Calculated properties

PBE gives α-NaBH4 in F-43m a volume per atom of 9.6 Å3/atom.
r2SCAN gives SrNi5GeSi2 in Cmcm (spin polarization neglected) a volume per atom of 14.4 Å3/atom.
PBE gives CsK4CuO3 in P4/mmm a volume per atom of 23.6 Å3/atom.
r2SCAN predicts that Na2ZnSi2O6 in Fdd2 has a volume per atom of 12.8 Å3/atom. Experimentally, it has a volume of 12.87 Å³/atom (diffraction).
r2SCAN predicts that Cu4Mn5F18 in C2 has a volume per atom of 12.1 Å3/atom.
r2SCAN+rVV10 gives Mg4MnN4F in I-4 a volume per atom of 12.2 Å3/atom.
r2SCAN predicts that Mn3Fe5As4 in P4mm has a volume per atom of 14.5 Å3/atom.
r2SCAN gives TcMnAs in Pnma a volume per atom of 15.4 Å3/atom.
r2SCAN predicts that NbVO2 in R-3m has a volume per atom of 11.3 Å3/atom.
r2SCAN gives CaHf4O9 in I-4 a volume per atom of 11.8 Å3/atom.
r2SCAN predicts that NaVO2 in I41/a has a volume per atom of 10.2 Å3/atom.
r2SCAN predicts that Ca4Ni2RuC5 in C2/m has a volume per atom of 16.1 Å3/atom.
r2SCAN predicts that SrHf2O4F2 in C2/c has a volume per atom of 12.7 Å3/atom.
r2SCAN predicts that LiMnMoF6 in P-31c has a volume per atom of 12.0 Å3/atom.
PBE gives Li2Ni2ZnGa3 in Pn-3m a volume per atom of 12.8 Å3/atom.
r2SCAN gives RbMnCrS2 in Cccm a volume per atom of 22.2 Å3/atom.